As2Sb2SeSTe4 in Imm2, orthorhombic by GGA-PBEsol -> theoretical density 6.427 g/cm3, average nearest-neighbor distance ⟨dNN⟩ 2.882 Å, a 4.144 Å, unit-cell edge length b 6.000 Å, unit-cell parameter c 21.09 Å, avg. NN distance at the As site (6 neighbors) 2.951 Å
Lu2GeSiO7 in Pm, monoclinic by GGA-PBE -> V/N 12.9 Å³ per atom
CoMo in P-6m2, hexagonal by GGA-PBEsol -> magnetic moment 0.22 Bohr magnetons per atom
Sr2RuO2S2 in Imm2, orthorhombic by r²SCAN -> D(E) averaged from about 0.2 eV below to about 0.2 eV above EF 0.432 states/eV per atom
alpha-lithium metaborate, -2.25% uniaxial strain along [001], other dimensions held by GLLB-SC -> calculated Eg 9.74 eV; vs lab value: unstrained LiBO2 (P21/c): optical gap 7.56 eV (vacuum-UV transmission cutoff)
Th2S3-type titanium sesquioxide in Pnma, orthorhombic, +3% biaxial strain in the (001) plane by GGA-PBE (remark: doubtful: the gap is so narrow that the bands may be crossed or inverted) -> calculated Eg 0.13 eV; vs lab value: unstrained Ti2O3 (phase not stated): band gap 0.2 eV (semiconducting phase below 390 K)
YScTa2O8 in P2, monoclinic by GGA-PBEsol (remark: doubtful) -> average electron effective mass 1.73 m₀
Li2GeWO6 in R-3, rhombohedral by GW (G₀W₀@PBEsol) -> calculated minimum direct band gap 4.491 eV